Calculated properties

At the PBE level, GaCo$_3$Nd$_3$ [#63] shows a volume of 20.4 Å³ per atom.
At the PBEsol level, Ga$_6$Na$_3$K [#107] (-3% isotropic strain within the (001) plane) (remark: doubtful: the k-mesh, or the interpolation on it, may be too coarse) shows a density of states within about 0.2 eV of the Fermi level of 0.074 states/eV per atom.
At the r2SCAN level, Zr7P4O8 [P-1] shows a volume of 16.2 Å³ per atom.
According to PBE, Ni$_{16}$Zr$_6$SiAs$_6$ [#225] has a net magnetic moment of 0.00 μB per atom.
According to PBE, Al$_8$P$_7$As [#25] has a mean electron effective mass of 0.32 electron masses.
In experiments on AlAs (F-43m), the smallest direct gap is 3.13 eV (Gamma-Gamma). At the PBEsol level, zinc-blende AlAs [F-43m] shows a calculated smallest direct gap of 1.882 eV.
According to PET-MAD-S 1.6 (machine-learned potential), ZnSrSi$_3$ [#107] has an elastic constant C44 of 51.47 GPa, a Poisson's ratio (Hill average) of 0.314, a longitudinal speed of sound in a polycrystal of 5.000 km/s, a transverse speed of sound in a polycrystal of 2.602 km/s and an elastic Debye temperature of 324.6 K.
At the PBEsol level, Mo$_3$Nb$_2$HfN$_6$ [#187] (P-6m2 ordering, 33% unlike pairs) shows a density of 9.923 g/cm³ and a mean distance to the nearest neighbour of 2.161 Å.
At the PBE level, rock-salt HfN [Fm-3m] (+2.25% biaxial strain in the (001) plane) (remark: without LO-TO splitting) shows a highest zone-center phonon frequency of 498 cm⁻¹.
In the lab, SiC (3C, F-43m) shows a formation enthalpy of -66.9 kJ/mol (300 K). At the PBE level, SiC (silicon carbide) [#156] shows a formation energy of -0.27 eV per atom.
According to optB86b-vdW, GeSb2S4 [R-3m] (+1% biaxial strain in the (0001) plane, other dimensions held) has a density of states within about 0.2 eV of the Fermi level of 0.403 states/eV per atom.
As measured, Y (P63/mmc) has a = 3.636, c = 5.761 Å (hcp) and a density of 4.47 g/cm³ (hcp, 293 K). At the PBEsol level, hcp yttrium shows a lattice constant a of 3.598 Å, a lattice constant c of 5.598 Å, a density of 4.705 g/cm³ and a mean distance to the nearest neighbour of 3.485 Å.
At the HSE06@PBE level, ZrSnS2Se2 [P3m1] shows a calculated band gap of 1.27 eV.
Measurements on BN (cubic, F-43m) find a Poisson's ratio of 0.121 (298 K, isotropic aggregate average from single-crystal elastic constants). Measurements on BN (zincblende, F-43m) find a shear modulus of 399 GPa (single crystal, Brillouin scattering). Measurements on BN (α, P63/mmc) find a Young's modulus of 84.83 GPa (ceramic, 298 K, hot-pressed, parallel to pressing direction). At the rVV10 level, BN (boron nitride) [#187] shows a shear modulus (Hill average) of 92.97 GPa, a Young's modulus (Hill average) of 227.2 GPa, an energy relative to the R3m structure of 0.03 meV/atom and a Poisson's ratio (Hill average) of 0.222.
According to optB88-vdW, Zr2NiZnAl2 [C2/m] (-1% biaxial strain in the (001) plane) has a density of states within about 0.2 eV of the Fermi level of 0.717 states/eV per atom.
At the HSE06 level, TiSiC$_2$ [#156] ((0001)-plane biaxial strain: +2.4%, cell clamped out of plane) shows a calculated band gap of 1.76 eV.
According to PBEsol, ZnPd$_2$Ti [#225] has a formation energy of -0.59 eV per atom.
According to PBEsol, PtAl$_2$ (platinum dialuminide) [#123] has an elastic constant C33 of 171.7 GPa and an elastic constant C44 of 57.21 GPa.
At the PET-MAD-S 1.6 (machine-learned potential) level, GaAlHgSe$_4$ [#82] shows a shear modulus (Hill average) of 21.16 GPa, a Young's modulus (Hill average) of 53.29 GPa, an elastic constant C11 of 54.57 GPa, an elastic constant C12 of 23.28 GPa, an elastic constant C13 of 30.53 GPa and an elastic constant C33 of 54.69 GPa.
According to PBEsol, TiAl$_2$SrO$_6$ [#155] (P = 5 GPa) has a hole mass (harmonic mean over directions) of 1.458 m_e.
At the LDA level, CdAl2SnO6 [P-6m2] (at 9 GPa) shows a density of states within about 0.2 eV of the Fermi level of 0.105 states/eV per atom.
According to PBE, BaNiO3-type barium zirconium selenide (P = 3 GPa) has a change in volume of -7.275 %.
At the PET-OMat-S (machine-learned potential) level, Ag$_3$ZrB$_2$ [#191] shows an elastic constant C44 of 90.88 GPa.
According to GLLB-SC, Rb$_2$S$_3$ (rubidium trisulfide) [#36] (+1% isotropic strain within the (100) plane) has a hole mass (harmonic mean over directions) of 4.668 m_e.
At the PBE level, Pt2AuSn [Fm-3m] shows a density of states within about 0.2 eV of the Fermi level of 0.453 states/eV per atom and a mean Fermi velocity of 8.804 10⁵ m/s.
According to vdW-DF, ZnPbSeTe [#160] has a lowest optical phonon at the zone centre (negative if imaginary) of 22.77 cm⁻¹.
According to PBE, Hf$_4$CN$_2$ [#119] (-1.5% uniaxial deformation along [110]) has a mean transverse strain of 0.462 %.
At the PW91 level, TiHfC$_2$ [#166] (-2.25% isotropic strain within the (0001) plane) shows a density of states within about 0.2 eV of the Fermi level of 0.147 states/eV per atom.
At the HSE06 level, an atomically thin sheet of WS$_2$ (tungsten disulfide) shows a calculated band gap of 2.54 eV.
According to PBE, Heusler TaRu2Al [Fm-3m] has a density of states within about 0.2 eV of the Fermi level of 0.030 states/eV per atom, a shear modulus (Hill average) of 137.1 GPa, a Young's modulus (Hill average) of 346.2 GPa, an elastic constant C11 of 437.1 GPa, an elastic constant C12 of 146.6 GPa and an elastic constant C44 of 131.8 GPa.
According to PBEsol, ZrGe$_3$Si$_2$N$_8$ [#5] has a volume of 11.2 Å³ per atom.
According to WC, PbZnSe2 [P-6m2] has a calculated band gap of 0.29 eV.